First-principles data

According to GGA-PBEsol, the (111) surface of Mg2Si [Fm-3m] (7.3 Å film) has an electron affinity χ of 2.79 eV. According to GGA-PBEsol, the (11-20) surface of ZrSiC2 [P3m1] (8.3 Å film) has an avg. NN distance rNN of 1.966 Å, a film thickness (nucleus to nucleus) of 6.635 Å and a closest atom–atom distance of 1.775 Å. According to r2SCAN meta-GGA, GeO8SiTi2 [C2] has an average distance from Ti to its 4 nearest neighbors of 1.801 Å. According to MACE-MPA-0 (machine-learned potential), a neutral Pb-site vacancy (V_Pb) in O6Pb2ScTa [Amm2] (30-atom cell, μi = μi(pure element)) has a formation enthalpy of 2.84 eV. At the r2SCAN meta-GGA level, neutral Si on the Ge site (Si_Ge) in GeO4Si [C222_1] (24-atom cell, μi = μi(pure element)) (remark: doubtful) shows a formation enthalpy of -3.88 eV. At the GGA-PBEsol level, a (010) slab of calcium magnesium silicide (CaMgSi) [Pnma] (film 8.8 angstroms in thickness) shows a specific surface energy of 1.07 J/m^2. When BiKMg (P4/nmm) is measured, the band gap is 0.02 eV (single crystal, 5.2 K, scanning tunnelling spectroscopy). At the HSE06@PBE level, BiKMg [P4/nmm] shows a theoretical direct gap Eg,dir of 1.020 eV. At the PET-OMat-S (machine-learned potential) level, Ba2Co3O6Sr [C2] shows a GH of 28.26 GPa, a Hill-averaged Young's modulus of 76.06 GPa, a maximum zone-centre phonon frequency ω_max of the modelled cell of 570.9 cm⁻¹, an energy relative to the composition-weighted average of BaCoO2 and SrCoO2 in their P3121 forms of 2.105 meV/atom, a Poisson's ratio from the Hill-averaged bulk and shear moduli of 0.346 and a longitudinal wave speed cL in a polycrystal of 4.792 km/s. According to SevenNet-0 (machine-learned potential), neutral Te on the Hg site (Te_Hg) in Hg2STe [P-4m2] (-0.5% biaxial (001) strain, 32-atom supercell, elemental reference states) has a formation enthalpy of 0.32 eV. At the HSE06 hybrid DFT level, the Al3As3GaIn2P3 (010) surface [Cm] (film 12.1 angstroms in thickness) shows a theoretical direct gap Eg,dir of 2.224 eV. According to PET-MAD-S 1.6+D3(BJ) (machine-learned potential), the (110) surface of NbP [I41md] (3.5 Å film) has a specific surface energy of 2.53 J/m^2. At the PBE+rVV10L level, the (001) surface of rock-salt HfN [Fm-3m] (4.5 Å film) shows a density of states within about 0.2 eV of the Fermi energy of 0.479 states/eV per atom.